Simulation summary

Q: What does r²SCAN give for D019 Ti3Ga (P63/mmc)?
A: The bulk elastic modulus is 125 GPa.

Task: estimate the r2SCAN+rVV10 result for Y6GaSe3S2 (C2/m).
Answer: bulk elastic modulus 82 GPa

Task: estimate the r2SCAN+rVV10 result for Cu1 Mg1 O2 (Cmme).
Answer: bulk elastic modulus 166 GPa

Task: estimate the r2SCAN, Reuss's bound at 300 K result for Ge3 Sc5 (P6_3/mcm).
Answer: B_R (300 K, r2SCAN) 85.3 GPa

Task: estimate the HSE06 result for Ba5 P4 (Cmce).
Answer: calculated bandgap 1.54 eV

Q: What does r²SCAN give for As7 In24 Nb1 O56 (C2)?
A: The calculated density is 6.99 g/cm³, the ΔE vs. competing phases is 32 meV per atom and the cohesive energy E_c is 4.48 eV atom⁻¹.

Q: What does r²SCAN give for thortveitite-type In2Ge2O7 (C2/m)?
A: The mean atomic volume is 13.0 Å^3/atom.
In the lab, In2Ge2O7 (C2/m) shows a volume of 12.54 Å³/atom (diffraction).

Q: What does r2SCAN+rVV10 give for Cl2 P1 Pu2 (R-3m)?
A: The formation enthalpy is -1.98 eV atom⁻¹.

Q: What does r²SCAN give for O32 V1 Y15 (Cm) (no spin)?
A: The calculated density is 5.13 g/cm³ and the cohesive energy E_c is 6.45 eV atom⁻¹.

Q: What does r²SCAN give for Si3 Ti4 V1 (P-31m)?
A: The calculated density is 4.59 g/cm³, the ΔE vs. competing phases is -2 meV per atom, the cohesive energy E_c is 5.48 eV atom⁻¹ and the DOS at the Fermi level is 0.61 per eV per atom.

Q: What does r²SCAN give for Zr3VFe8 (R3m)?
A: The shear modulus G is 78 GPa and the E is 198 GPa.

Q: What does r²SCAN give for Al1 Cs2 F4 H1 (P4/mmm)?
A: The calculated density is 3.71 g/cm³, the ΔE vs. competing phases is 34 meV per atom and the cohesive energy E_c is 4.20 eV atom⁻¹.